Q: What does r²SCAN give for TiWN2 in P3m1?
A: The cell volume per atom is 10.0 Å³ per atom.

Q: What does rigid-ion Morse (force field) give for Ruddlesden-Popper Sr2SnO4 in I4/mmm?
A: The cell volume per atom is 15.0 Å³ per atom.

Q: What does LDA give for Na6CSe in #187?
A: The cell volume per atom is 21.2 Å³ per atom.

Task: estimate the SevenNet-l3i5 (machine-learned potential) result for LiBSiSe4 in #82.
Answer: cell volume per atom 22.6 Å³ per atom

In the lab, InAs (F-43m) shows a volume of 27.79 Å³/atom (diffraction).
Q: What does r²SCAN give for rock-salt InAs in Fm-3m?
A: The cell volume per atom is 23.0 Å³ per atom.

Q: What does SevenNet-l3i5 (machine-learned potential) give for HfZrTiN3 in #107?
A: The cell volume per atom is 11.3 Å³ per atom.

In experiments on Ni6BSi2 (P-62m), the volume is 10.38 Å³/atom (diffraction).
Q: What does GGA-PBE give for Ni6BSi2 in #189?
A: The cell volume per atom is 10.3 Å³ per atom.

Task: estimate the PET-OMat-S+D3(BJ) (machine-learned potential) result for Y2Al3BN6 in #8 (at 6 GPa).
Answer: cell volume per atom 11.5 Å³ per atom

Task: estimate the MACE-MPA-0 (machine-learned potential) result for TiWO5 in #107 (at 8 GPa).
Answer: cell volume per atom 16.8 Å³ per atom

Task: estimate the GGA-PBE result for MgZn5S6 in #8 (at 2 GPa).
Answer: cell volume per atom 20.1 Å³ per atom

Task: estimate the GGA-PBE result for Mg2Zn3O5 in #71 (at 4 GPa).
Answer: cell volume per atom 10.8 Å³ per atom

Task: estimate the GGA-PBEsol result for Sr2SnTiO6 in #225 (-1.2% uniaxial strain along [110]).
Answer: cell volume per atom 12.5 Å³ per atom